How well do first-principles methods describe Cs3CoBr5 (I4/mcm)?

Volume
- calculated, LDA: 34.93 Å³/atom
- calculated, SevenNet-0 (machine-learned potential): 41.52 Å³/atom
- calculated, r2SCAN+U+rVV10: 37.71 Å³/atom
- calculated, r2SCAN+U: 39.72 Å³/atom
- calculated, PBE: 41.58 Å³/atom
- calculated, PBEsol: 37.54 Å³/atom
- calculated, r2SCAN+rVV10: 37.53 Å³/atom
- calculated, r²SCAN: 39.55 Å³/atom
- measured: 37.39 Å³/atom (diffraction)

Lattice constant a
- calculated, r²SCAN: 9.679 Å
- calculated, PBE: 9.891 Å
- measured: 9.62 Å (tetragonal)
- measured: 9.46 Å (diffraction)
- measured: 9.619 Å (tetragonal, Cs3CoCl5 type)

Lattice constant c
- calculated, r²SCAN: 15.2 Å
- calculated, PBE: 15.3 Å
- measured: 15.163 Å (tetragonal, Cs3CoCl5 type)
- measured: 15.04 Å (single crystal, 4.2 K, single-crystal neutron diffraction)
- measured: 15.16 Å (tetragonal)